First-principles data

Compound; Space group; Functional; Remark; Result; experiment
Mg2PCl; I-42d; r2SCAN+rVV10; -; E_form -1.14 eV/atom; -
MnP2; Pnnm, orthorhombic; DFT-r2SCAN; -; calculated electronic band gap 0.00 eV; -
MgIr; Pm-3m, cubic; DFT-r2SCAN; -; "theoretical density 12.22 g/cm^3; cohesive energy per atom 4.71 eV/atom; DOS at EF 0.75 per eV per atom"; -
LaBeBO4; I-4, tetragonal; at 0 K, r2SCAN; -; "largest linear electro-optic coefficient at constant strain 3.46 pm/V; clamped Pockels figure of merit n³r maximised over direction 22.8 pm/V; maximum clamped n³r/ε (ε along the applied field) 1.84 pm/V"; -
La2BiTe; R-3m, rhombohedral; DFT-r2SCAN; -; E_form -1.59 eV/atom; -
LiSnBr3; R3c, rhombohedral; r2SCAN+rVV10; -; "frequency of the lowest-lying optic mode at the zone centre 47 cm^-1; maximum zone-center phonon frequency with LO-TO splitting 273 cm^-1; mean wavenumber of the polar vibrational modes 67 cm^-1"; -
RbCu2I3; Cmcm, orthorhombic; r2SCAN+rVV10; -; "theoretical density 4.97 g/cm^3; energy above the lowest-energy combination of other phases 12 meV/atom; cohesive energy per atom 2.93 eV/atom"; -
ZnAs2N4; Fd-3m, cubic; DFT-r2SCAN; -; net spin moment 0.00 μ_B/atom; -
CsCdP; P6_3/mmc, hexagonal; a learned potential, harmonic, on a structure that the potential relaxed and DFT didn't; -; "lowest Γ-point optical phonon frequency from a machine-learned potential (negative if imaginary) 46 cm^-1; highest zone-centre mode wavenumber from an ML force field neglecting LO/TO splitting 281 cm^-1; minimum phonon frequency over cell-doubling q-points with a machine-learned interatomic potential (negative values denote imaginary frequencies) 26 cm^-1; imaginary soft-mode frequency from an ML potential (most negative value, 0 if none) 0 cm^-1; maximum phonon frequency (machine-learning potential) 328 cm^-1; average vibrational frequency calculated with a machine-learned force field 126 cm^-1"; -
CdGeP2; Pna2_1, orthorhombic; DFT-r2SCAN; -; "theoretical density 4.56 g/cm^3; energy above the lowest-energy combination of other phases -15 meV/atom; cohesive energy per atom 3.10 eV/atom"; CdGeP2 (chalcopyrite, I-42d): density = 4.48 g/cm³
SrRu2P2; I4/mmm; DFT-r2SCAN; -; V/N 18.4 A^3/atom; -
AlGeS3; R-3; DFT-HSE06; -; calculated smallest valence-to-conduction band separation at the same k-point 3.10 eV; -
TlI; Cmcm, orthorhombic; rev-vdW-DF2; -; E_exfol 19.2 meV/Å²; -
Er3GaS6; Cmc2_1, orthorhombic; DFT-r2SCAN; 4f moments left out; net spin moment 0.00 μ_B/atom; -
BaHg2O2; C2/m, monoclinic; DFT-r2SCAN; -; net spin moment 0.00 μ_B/atom; -
CaPdCd; Pnma; r2SCAN, for the best-conducting or the mean polarisation; -; lowest plasmon energy (best-conducting or mean polarization) 10.30 eV; -
K2PdCl4; P4/mmm, tetragonal; DFT-PBE; -; V/N 31.0 A^3/atom; volume = 28.77 Å³/atom (diffraction)
wurtzite MnO; -; r2SCAN+U; -; theoretical density 4.43 g/cm^3; MnO (manganosite, cubic, Fm-3m): density = 5.37 g/cm³
TlCaBr3; Cmcm; DFT-HSE06; -; calculated smallest valence-to-conduction band separation at the same k-point 4.69 eV; -
Li2CrO3; I4/mmm, tetragonal; r2SCAN+U; -; "theoretical density 3.84 g/cm^3; energy above the lowest-energy combination of other phases 211 meV/atom; DOS at EF 0.17 per eV per atom"; -
Pt2PbBi; P-6m2; DFT-r2SCAN; -; "theoretical density 14.74 g/cm^3; energy above the lowest-energy combination of other phases -2 meV/atom; cohesive energy per atom 4.41 eV/atom; DOS at EF 0.42 per eV per atom"; -
POBr9; P21/m; r2SCAN+D4; -; E_form -0.37 eV/atom; -
TlCoTe2; P-3m1, trigonal; r2SCAN+rVV10; -; "theoretical density 8.56 g/cm^3; energy above the lowest-energy combination of other phases 59 meV/atom; cohesive energy per atom 3.26 eV/atom; DOS at EF 0.29 per eV per atom"; -
Mg4ScO4N; I4/m, tetragonal; DFT-HSE06; -; calculated electronic band gap 4.63 eV; -
Sr8H8I5Br3; P4mm, tetragonal; r2SCAN+rVV10; -; net spin moment 0.00 μ_B/atom; -
LiYAl6; Fm-3m; DFT-r2SCAN; -; V/N 18.0 A^3/atom; -
NaMoO3F; P2_1/m, monoclinic; HSE06, of the electrons alone, at long wavelengths; -; "linear birefringence 0.278; real part of the refractive index 1.719"; -
Zr3Nb2BeSi3; P6_3/mcm, hexagonal; DFT-r2SCAN; -; E_form -0.73 eV/atom; -
SnP2S6; R3; DFT-r2SCAN; -; E_form -0.36 eV/atom; -
Hf3N4; R-3m, rhombohedral; r2SCAN+rVV10; -; V/N 11.9 A^3/atom; Hf3N4 (I-43d): volume = 10.75 Å³/atom (diffraction)
Cs2ZrF6; P-3m1; r2SCAN+rVV10; -; E_form -3.74 eV/atom; -
Zn2(TeO3)Cl2; P21/m; r2SCAN+rVV10; -; V/N 16.8 A^3/atom; Zn2(TeO3)Cl2 (Pccn): volume = 19.34 Å³/atom (123 K, diffraction)